DFT results

## Ti₃Au₅ [P4/mmm]
DFT (PBEsol) results
V/N: 16.5 Å^3/atom

## Sn₆AsTe₃S₂ [C2/m]
MACE-MPA-0 (machine-learned potential) results
V/N: 28.6 Å^3/atom

## Mn₄Rh₈AlSi₃ [Pm3̄m]
DFT (PBEsol) results
V/N: 13.0 Å^3/atom

## Au2AlGaS4 [I222]
optB88-vdW results
V/N: 21.9 Å^3/atom

## RhSb₃Se₄S₄ [C2/m]
rev-vdW-DF2 results
V/N: 23.6 Å^3/atom

## TaNb₂Si₅Ge [P1]
PET-OMAD-S (machine-learned potential) results
V/N: 14.6 Å^3/atom

## Ni₃P [Cmcm]
DFT (PBEsol) results
V/N: 10.6 Å^3/atom
observed: Ni3P (I-4): volume = 10.98 Å³/atom (diffraction)

## Cd₂Zn₄S₃Se₃ [Cm]
r2SCAN meta-GGA results
V/N: 23.0 Å^3/atom

## Ca3HfSn2N6 [C2/m]
DFT (PBEsol) results
V/N: 13.0 Å^3/atom

## Ba₄Hg₂AsP₃ [Cm]
MACE-MPA-0 (machine-learned potential) results
V/N: 31.8 Å^3/atom

## Ru2CuAl6 [C2/m]
r2SCAN meta-GGA results
V/N: 13.8 Å^3/atom

## BaAg₂BSe₄ [I4̄2m]
DFT (PBEsol) results
V/N: 22.5 Å^3/atom